First-principles data

trigonal ordered MgSe₀.₅Te₀.₅ in P3m1 was studied in DFT-LDA, where its softest optical mode frequency at q = 0 (negative if unstable) equals 45.30 cm⁻¹.

orthorhombic Cs₂Pd₂PtSe₄ in Fmmm (ε_biax = -1.5% in the (010) plane) was studied in r2SCAN+D3(BJ), where its V/N equals 27.9 A^3/atom.

orthorhombic TiAl₂ in Cmmm (ε_biax = -2% in the (100) plane) was studied in HSE06 hybrid DFT, where its softest optical mode frequency at q = 0 (negative if unstable) equals 222.3 cm⁻¹.

Within PET-MAD-S 1.6 (machine-learned potential), calcite-type GaBO3 in R-3c (-0.8% uniaxial strain along [0001]) is found to have a strain energy of 0.418 meV per atom and an applied uniaxial stress (σ > 0 for tension) of -1.982 GPa.

PbCd2SeTe2 in P3m1 was studied in vdW-DF2, where its D(E) averaged from about 0.2 eV below to about 0.2 eV above EF equals 0.238 states/eV per atom.

ilmenite-type ZnTiO3 in R-3 was studied in HSE06 hybrid DFT (remark: doubtful: it includes the strain energy of another functional's geometry), where its formation energy equals -2.57 eV per atom. When it is measured, the formation enthalpy is -309.1 kcal/mol, or -2.681 eV/atom (298 K).

Pt2Mo-type VNi₂ (uniaxial strain ε = +3% along [001]) was studied in PET-OMAD-S (machine-learned potential), where its strain energy equals 8.291 meV per atom and its applied uniaxial stress (σ > 0 for tension) equals 7.732 GPa.

Within r2SCAN meta-GGA, monoclinic TaNSe in C2/m (remark: without LO-TO splitting) is found to have an ω_max(Γ) of 850 cm⁻¹.

Within PET-MAD-S 1.6 (machine-learned potential), monoclinic Sc₅Nb₂O₁₂ in C2/m (ε_biax = -1.5% in the (100) plane) (remark: without LO-TO splitting) is found to have an ω_max(Γ) of 792 cm⁻¹.

Within PET-OMat-S (machine-learned potential), In2Al3As2Sb3 in R3m (remark: without LO-TO splitting) is found to have an ω_max(Γ) of 342 cm⁻¹.

LaYO3 in C2/m was studied in vdW-DF2 (remark: doubtful: the cell and its end members may not have kept one structure), where its Y₂O₃–La₂O₃ mixing energy (C2/m endmembers as reference) equals 24.18 meV per atom.

tetragonal NaAlTe₂ in I4̄2d (lattice fixed to that of AgAlTe₂) was studied in MVS, where its computed minimum direct band gap equals 3.496 eV.

Within GGA-PBEsol, ScMg3 in P63/mmc is found to have a formation energy of -0.03 eV per atom.

Within r2SCAN meta-GGA, CaGeSe2 in Pm is found to have a harmonic mean of the directional hole effective masses of 0.282 m_0.

MgBeGe2As4 in I-4 was studied in optPBE-vdW, where its harmonic mean of the directional hole effective masses equals 0.144 m_0.

Within DFT-LDA, h-BN in P63/mmc (+1.2% shear strain between [11-20] and [0001]) (remark: doubtful: differences from other cells or methods may come from unequal k-meshes, smearings or other settings; without LO-TO splitting) is found to have an ω_max(Γ) of 1378 cm⁻¹. As measured, unstrained BN (hexagonal, AA' stacking, P63/mmc) has a highest zone-centre phonon of 1367 cm⁻¹ (infrared spectroscopy).

orthorhombic ZrO₂ in Pca2₁ (ε_biax = -1% in the (010) plane) was studied in DSH, where its computed minimum direct band gap equals 6.686 eV. When unstrained ZrO2 (monoclinic, P21/c) is measured, the smallest direct gap is 5.3 eV (electron energy loss spectroscopy).

Within r2SCAN meta-GGA, tetragonal ordered CdSe₀.₁₂₅Te₀.₈₇₅ in P4̄2m is found to have a CBM effective mass of 0.09 m_0.

cubic Cs₂SiCl₆ in Fm3̄m was studied in GGA-PBEsol (remark: without LO-TO splitting), where its ω_max(Γ) equals 411 cm⁻¹.

Within LDA (VWN), anatase TiO2 in I41/amd (+1.5% uniaxial strain along [100]) is found to have a computed electronic band gap of 1.98 eV. As measured, unstrained TiO2 (anatase, I41/amd) has a band gap of 3.2 eV (bulk value).

Within HSE06 hybrid DFT, rhombohedral MgCdZnTeO₆ in R3 is found to have a CBM effective mass of 0.29 m_0.

monoclinic Sn₃Pb₂SeTe₄ in C2/m was studied in GGA-PBEsol, where its V/N equals 31.0 A^3/atom.

tetragonal MgMnNi₄Au₂N₂ in I4/mmm was studied in DFT-LDA (remark: not the ground state), where its D(E) averaged from about 0.2 eV below to about 0.2 eV above EF equals 0.594 states/eV per atom, its spin polarisation near the Fermi level equals -6.63 % and its largest on-site spin moment equals 3.014 μB.

monoclinic Bi₂Sn₂O₇ in C2/m was studied in MACE-MPA-0 (machine-learned potential), where its V/N equals 17.7 A^3/atom.

Within HSE06 hybrid DFT, hexagonal Mo₄GaC₂As in P6̄m2 (lattice fixed to that of V₄GaC₂As) is found to have a computed electronic band gap of 0.00 eV.

Within r2SCAN meta-GGA, rutile VO₂ is found to have a D(E) averaged from about 0.2 eV below to about 0.2 eV above EF of 0.454 states/eV per atom, a spin polarisation near the Fermi level of 100 % and a largest on-site spin moment of 0.960 μB.

Within DFT-LDA, rhombohedral ordered Sc₀.₅Ga₀.₅N in R3̄m (lattice fixed to that of ScInN₂) is found to have a harmonic mean of the directional hole effective masses of 0.595 m_0.

GeTe in I4/m was studied in r2SCAN+rVV10 (remark: without LO-TO splitting), where its ω_max(Γ) equals 206 cm⁻¹. In the lab, GeTe (rhombohedral, R3m) shows a highest zone-centre phonon of 122 cm⁻¹ (A1 mode, Raman).

Within HSE06 hybrid DFT, AuAl3P4 in P3m1 (remark: without LO-TO splitting) is found to have an ω_max(Γ) of 455 cm⁻¹.

rhombohedral MgPt₃S₈ in R3̄m was studied in rVV10, where its softest optical mode frequency at q = 0 (negative if unstable) equals 71.97 cm⁻¹.

Rb2CaMgSb2 in P-4m2 was studied in SOGGA, where its polycrystalline shear modulus in the Voigt-Reuss-Hill approximation equals 11.93 GPa, its VRH-averaged elastic modulus E equals 30.16 GPa, its elastic stiffness coefficient c11 equals 44.07 GPa, its elastic stiffness coefficient c12 equals 9.53 GPa and its elastic stiffness coefficient c13 equals 13.42 GPa.

Cs2NaRhCl6 in P-3m1 was studied in PET-OMAD-S (machine-learned potential), where its polycrystalline shear modulus in the Voigt-Reuss-Hill approximation equals 5.13 GPa, its VRH-averaged elastic modulus E equals 12.89 GPa, its elastic stiffness coefficient c11 equals 23.02 GPa, its elastic stiffness coefficient c12 equals 6.67 GPa, its elastic stiffness coefficient c13 equals 0.57 GPa and its elastic stiffness coefficient c33 equals 19.00 GPa.